Within HSE06 hybrid DFT, cubic intermetallic Cu₇Pb [Fm3̄m, No. 225] is found to have a DOS near EF (about ±0.2 eV) of 0.240 states/eV per atom.
rhombohedral gadolinium copper fluoride (GdCuF₆) [R3̄m, No. 166] was studied in DFT (PBEsol), where its mass per unit volume equals 6.244 g/cm³, its nearest-neighbor distance averaged over all atoms equals 1.956 Å, its length of lattice vector a equals 6.817 Å, its cell length c equals 6.637 Å and its mean distance d_avg of the 12 nearest atoms from the Gd site equals 2.527 Å.
Within PBEsol+DMFT, monoclinic intermetallic Fe₂Pt [C2/m, No. 12] (pressure: 9 GPa) is found to have a calculated bandgap energy of 0.00 eV.
trigonal potassium magnesium bismuth iodide (KMgBiI₆) [P312, No. 149] (under biaxial strain of +1% in the (0001) plane) was studied in r2SCAN+rVV10, where its strain energy equals 0.813 meV atom⁻¹ and its average in-plane stress (tensile positive) equals 0.318 GPa.
trigonal Ga₃SSe₂ [P3m1, No. 156] was studied in r2SCAN+D3(BJ), where its average electron effective mass equals 0.21 m0.
Within PET-OMat-S (machine-learned potential), orthorhombic terbium zirconium phosphide (Tb₃ZrP₄) [Cmmm, No. 65] is found to have a bulk modulus of 98 GPa.
Within GAM, rhombohedral magnesium mercury sulfide (MgHg₃S₄) [R3m, No. 160] (under biaxial strain of +3% in the (112̄0) plane) is found to have an atomic volume of 27.7 Å^3/atom.
Within HSE06 hybrid DFT, Cu2NiSnO4 [P2/m] (spins parallel) is found to have a calculated bandgap energy of 1.93 eV.
Within PBEsol+DMFT, orthorhombic NNbO₂Sr [Ima2, No. 46] (pressure: 5 GPa) is found to have a largest local d moment surviving at long times in the paramagnet of 0.029 μB and a maximum instantaneous local moment of a d shell of 1.468 μB.
monoclinic Ge₄SSeSn₄Te₆ [Pm, No. 6] (under biaxial strain of +1% in the (001) plane) was studied in r2SCAN meta-GGA, where its strain energy equals 1.271 meV atom⁻¹ and its average in-plane stress (tensile positive) equals 0.725 GPa.
Ti5Co4Al [P4/mmm] (-3% biaxial strain in the (110) plane) was studied in PET-OMat-S (machine-learned potential), where its strain energy equals 18.42 meV atom⁻¹ and its average in-plane stress (tensile positive) equals -7.386 GPa.
Within DFT-LDA, rhombohedral ClCsO₃ [R3m, No. 160] is found to have an atomic volume of 17.4 Å^3/atom. When it is measured, the volume is 19.67 Å³/atom (298 K, diffraction).